First-principles data

crystal	symmetry	expt.	method	remark	maximum zone-center phonon frequency (no LO-TO splitting) [cm^-1]
arcanite (K2SO4)	-	highest zone-centre phonon 1146 cm⁻¹ (powder, Raman)	DFT (PBEsol)	without LO-TO splitting	1141
Nb2CAs MAX phase	P63/mmc	-	vdW-DF2	without LO-TO splitting	534
pyrope garnet Mg3Al2Si3O12	-	-	PET-MAD, harmonic, on a structure that the potential relaxed and DFT didn't	without LO-TO splitting	1040
β-Bi2Mo2O9	-	-	r2SCAN+D3	D3 may have made this false; without LO-TO splitting	922
F1 Li1	-	highest zone-centre phonon 305.2 cm⁻¹	DFT (PBE)	without LO-TO splitting	266
SrBi2Nb2O9	Cmc21	-	RPBE	without LO-TO splitting	827
Bi1 I1 Te1	P3m1, trigonal	highest zone-centre phonon 150 cm⁻¹ (trigonal layered ambient-pressure phase, single crystal, polarised Raman spectroscopy)	r2SCAN0	without LO-TO splitting	157
pyrochlore La2Hf2O7	Fd-3m	highest zone-centre phonon 755 cm⁻¹ (pyrochlore, powder, highest Raman-active mode, F2g, Raman spectroscopy)	r2SCAN+D3	without LO-TO splitting	762
sphalerite (ZnS)	-	highest zone-centre phonon 278 cm⁻¹ (at 16 K, by Raman scattering)	MS2	without LO-TO splitting	276
perovskite KCuF3	I4/mcm	-	r2SCAN+D4	without LO-TO splitting	499
zinc-blende BAs	-	highest zone-centre phonon 698 cm⁻¹ (zinc blende, single crystal, 294 K, Raman spectroscopy)	optB86b-vdW	without LO-TO splitting	681
CsCl-type CsI	-	highest zone-centre phonon 63.7 cm⁻¹ (give or take 1.7)	optB88-vdW	without LO-TO splitting	64
rock-salt NaF	Fm-3m, cubic	highest zone-centre phonon 250.5 cm⁻¹	r2SCAN0	without LO-TO splitting	267
rhombohedral Bi2Te3	R-3m	highest zone-centre phonon 134 cm⁻¹ (tetradymite, Raman spectroscopy)	vdW-DF3-opt2	without LO-TO splitting	138
sulvanite (Cu3VS4)	-	-	BEEF-vdW	without LO-TO splitting	428
normal spinel MgAl2O4	-	highest zone-centre phonon 768 cm⁻¹ (cubic spinel, single crystal, confocal Raman)	RPBE	without LO-TO splitting	720
c-BN	-	highest zone-centre phonon 1056 cm⁻¹ (zinc blende (cubic), Raman scattering)	DFT-LDA	without LO-TO splitting	1068
ferroelectric NaNO2	-	highest zone-centre phonon 1327 cm⁻¹ (powder, Raman)	LAK	without LO-TO splitting	1365
ilmenite NiTiO3	R-3, rhombohedral	highest zone-centre phonon 705 cm⁻¹ (powder, Raman spectroscopy)	PET-OMat, harmonic, on a structure that the potential relaxed and DFT didn't	without LO-TO splitting	682
rock-salt LaS	Fm-3m, cubic	-	r2SCAN0	without LO-TO splitting	267
brucite Mg(OH)2	P-3m1, trigonal	highest zone-centre phonon 3697 cm⁻¹ (brucite, powder, FTIR)	r2SCAN+D4	without LO-TO splitting	3837
chalcopyrite AgGaS2	I-42d, tetragonal	highest zone-centre phonon 368 cm⁻¹ (a transverse E mode)	optB86b-vdW	without LO-TO splitting	346
F6 Li2 Zr1	P-31m, trigonal	-	r2SCAN+D3	without LO-TO splitting	584
α-KHF2	I4/mcm, tetragonal	highest zone-centre phonon 1450 cm⁻¹ (infrared absorption between 90 and 293 K)	HSEsol	without LO-TO splitting	1494
wolframite-type MgWO4	P2/c, monoclinic	highest zone-centre phonon 916.8 cm⁻¹ (wolframite, highest Raman-active mode (Ag); infrared modes not listed, Raman spectroscopy)	rev-vdW-DF2	without LO-TO splitting	896
stannite-type Cu2CoSnS4	-	-	revPBE+D3	D3 may have made this false; without LO-TO splitting	352
cryolite-type K3YF6	P21/c, monoclinic	-	r2SCAN meta-GGA	without LO-TO splitting	464
Se1 Zn1	-	highest zone-centre phonon 207 cm⁻¹ (zincblende, Raman scattering)	r2SCAN meta-GGA	without LO-TO splitting	204
rock-salt BaO	Fm-3m, cubic	highest zone-centre phonon 146 cm⁻¹ (infrared TO mode)	revPBE	without LO-TO splitting	55
covellite CuS	P63/mmc	CuS (hexagonal, P63/mmc): highest zone-centre phonon 474 cm⁻¹ (film, Raman spectroscopy)	revTPSS	without LO-TO splitting	435
wurtzite BeO	P63mc, hexagonal	highest zone-centre phonon 1097 cm⁻¹ (bromellite, Raman)	PBE0	without LO-TO splitting	898
orthorhombic Al2W3O12	-	-	vdW-DF-cx	without LO-TO splitting	1036